- GeSi7 (P3m1), Bi substituting for Ge, 1 in 4: LAK calculated largest spacing between adjacent energy levels near the Fermi level 0.428 eV, calculated E_LUMO − E_HOMO 0.000 eV
- ordered Mg0.8Cd0.2S (R3m), I-on-S substitution (site 1 of 5), 6.67% I-doped: GGA-PBE (remark: doubtful: the moment doesn't fit the electron count, so bands are partly filled on this k-mesh) calculated largest spacing between adjacent energy levels near the Fermi level 1.762 eV, calculated E_LUMO − E_HOMO 0.000 eV
- GaAl3O6 (R3), Sn substituting for Ga, 1 in 4: PW91 calculated largest spacing between adjacent energy levels near the Fermi level 3.160 eV, calculated E_LUMO − E_HOMO 0.000 eV; vs lab value: GaAl3O6 (alloy, R-3c): band gap 7.88 eV (film, XPS energy-loss onset)
- phenacite-type germanium(IV) nitride, neutral Ge-site vacancy, 28-atom supercell: LDA (remark: doubtful: the moment doesn't fit the electron count, so bands are partly filled on this k-mesh) calculated largest spacing between adjacent energy levels near the Fermi level 1.342 eV, calculated E_LUMO − E_HOMO 0.000 eV
- hafnium disulphide, I-on-S substitution in a sheet, 1 in every 24 substituted: GGA-PBEsol calculated largest spacing between adjacent energy levels near the Fermi level 1.091 eV, calculated E_LUMO − E_HOMO 0.000 eV
- ordered Mg0.5Zn0.5O (R-3m): HSE06@PBE calculated largest spacing between adjacent energy levels near the Fermi level 4.647 eV, calculated E_LUMO − E_HOMO 4.647 eV; vs lab value: Mg0.5Zn0.5O (alloy): band gap 4.5 eV (film, metastable solid solution)
- lanthanum disilicate (P21/m): vdW-DF-cx calculated largest spacing between adjacent energy levels near the Fermi level 4.936 eV, calculated E_LUMO − E_HOMO 4.936 eV
- 2H-molybdenum disulphide (P63/mmc), W-on-Mo substitution, +0.75% (0001) epitaxial strain, dopant fraction 1/8: HSE06 calculated largest spacing between adjacent energy levels near the Fermi level 1.287 eV, calculated E_LUMO − E_HOMO 1.287 eV
- ordered Hg0.25Zn0.75S0.5Se0.5 (Pmm2), Te-on-S substitution (next to 4 Zn), 1 in every 8 substituted: HSE06 calculated largest spacing between adjacent energy levels near the Fermi level 1.634 eV, calculated E_LUMO − E_HOMO 1.634 eV
- Y3InN4 (R-3m), neutral In vacancy, under +1.2% of biaxial strain in the (0001) plane ({111} on the underlying cubic axes), 32-atom cell: LDA (remark: doubtful: the moment doesn't fit the electron count, so bands are partly filled on this k-mesh) calculated largest spacing between adjacent energy levels near the Fermi level 1.084 eV, calculated E_LUMO − E_HOMO 0.000 eV
- Ba2OI2 (Ibam): PBE+D3 calculated largest spacing between adjacent energy levels near the Fermi level 3.095 eV, calculated E_LUMO − E_HOMO 3.095 eV
- ordered WSe1.25Te0.75 (P3m1): B3LYP calculated largest spacing between adjacent energy levels near the Fermi level 1.391 eV, calculated E_LUMO − E_HOMO 1.391 eV
- HfZrGe2O8 (I-4), neutral Li interstitial, 24-atom cell: GGA-PBEsol calculated largest spacing between adjacent energy levels near the Fermi level 4.009 eV, calculated E_LUMO − E_HOMO 0.000 eV
- PbBr2, Sb substituting for Pb in a sheet, 25% Sb: HSE06 (remark: doubtful) calculated largest spacing between adjacent energy levels near the Fermi level 1.379 eV
- CaCeZr2O7 (Imma), Sb substituting for Zr (site 2 of 2), 1 in 8: GGA-PBE calculated largest spacing between adjacent energy levels near the Fermi level 1.553 eV, calculated E_LUMO − E_HOMO 0.000 eV
- ZnSiO3 (C2/m), neutral Zn vacancy, 30-atom cell: GGA-PBE (remark: doubtful: the moment doesn't fit the electron count, so bands are partly filled on this k-mesh) calculated largest spacing between adjacent energy levels near the Fermi level 3.269 eV, calculated E_LUMO − E_HOMO 0.000 eV
- defect chalcopyrite HgGa2S4 (I-4), Zn substituting for Hg, 1 in 5: GGA-PBE calculated largest spacing between adjacent energy levels near the Fermi level 1.659 eV, calculated E_LUMO − E_HOMO 1.659 eV; vs lab value: undoped HgGa2S4 (I-4): band gap 2.84 eV
- Sc2InAlN4 (P2/m): HSE06 calculated largest spacing between adjacent energy levels near the Fermi level 2.630 eV, calculated E_LUMO − E_HOMO 2.630 eV
- Ga2Al2GeO8 (C2/m), Cl substituting for O (next to 2 Al), 1 in 16: GGA-PBE calculated largest spacing between adjacent energy levels near the Fermi level 2.148 eV, calculated E_LUMO − E_HOMO 0.000 eV
- Mg2ZnO3 (P21/m), neutral O vacancy (next to 4 Mg and 2 Zn), 24-atom cell: PBE0@PBE calculated largest spacing between adjacent energy levels near the Fermi level 3.745 eV, calculated E_LUMO − E_HOMO 3.745 eV
- rhombohedral CrCl3 (R-3): r2SCAN+rVV10 calculated largest spacing between adjacent energy levels near the Fermi level 2.708 eV, calculated E_LUMO − E_HOMO 2.708 eV; vs lab value: optical gap 1.76 eV (single crystal, low-temperature absorbance)
- boron nitride (Fmm2), neutral interstitial O atom, 24-atom supercell: PBE0@PBE calculated largest spacing between adjacent energy levels near the Fermi level 5.268 eV, calculated E_LUMO − E_HOMO 5.268 eV; vs lab value: undoped BN (phase not stated): band gap 6.0 eV (indirect)
- WMo3S7Se (P3m1), neutral Mo-on-W antisite, 48-atom cell: r2SCAN+D3(BJ)-ATM calculated largest spacing between adjacent energy levels near the Fermi level 0.681 eV, calculated E_LUMO − E_HOMO 0.681 eV
- LuYO2F2 (R3m): AM05 calculated largest spacing between adjacent energy levels near the Fermi level 5.220 eV, calculated E_LUMO − E_HOMO 5.220 eV
- B2NP (R3m): HSE06@PBE calculated largest spacing between adjacent energy levels near the Fermi level 1.199 eV, calculated E_LUMO − E_HOMO 1.199 eV
- CaCd2P2 (P-3m1), Se-on-P substitution, 1 in every 12 substituted: GGA-PBE calculated largest spacing between adjacent energy levels near the Fermi level 0.748 eV, calculated E_LUMO − E_HOMO 0.000 eV; vs lab value: undoped CaCd2P2 (P-3m1): band gap 1.58 eV (powder, photoluminescence)
- ordered Hf0.75Ti0.25O2 (I-42m), neutral O-site vacancy (4-fold site), 24-atom supercell: GGA-PBEsol calculated largest spacing between adjacent energy levels near the Fermi level 2.599 eV, calculated E_LUMO − E_HOMO 0.455 eV
- γ-HMnO2, neutral H-site vacancy, 32-atom supercell: GGA-PBEsol calculated largest spacing between adjacent energy levels near the Fermi level 0.513 eV, calculated E_LUMO − E_HOMO 0.000 eV
- ordered PbS0.8Se0.2 (C2/m): r²SCAN calculated largest spacing between adjacent energy levels near the Fermi level 0.752 eV, calculated E_LUMO − E_HOMO 0.752 eV
- YScInN3 (P3m1), neutral In-on-Y antisite, 24-atom supercell: BLYP calculated largest spacing between adjacent energy levels near the Fermi level 1.216 eV, calculated E_LUMO − E_HOMO 1.216 eV
- Au3TaS2Te2 (Cmm2), under -0.8% of biaxial strain in the (010) plane (on the ordered crystal's own axes): mBJ calculated largest spacing between adjacent energy levels near the Fermi level 1.295 eV, calculated E_LUMO − E_HOMO 1.295 eV
- TiSiC2 (R3m), -1% biaxial strain in the (0001) plane, indexed on the ordered cell: GGA-PBEsol calculated largest spacing between adjacent energy levels near the Fermi level 1.206 eV, calculated E_LUMO − E_HOMO 1.206 eV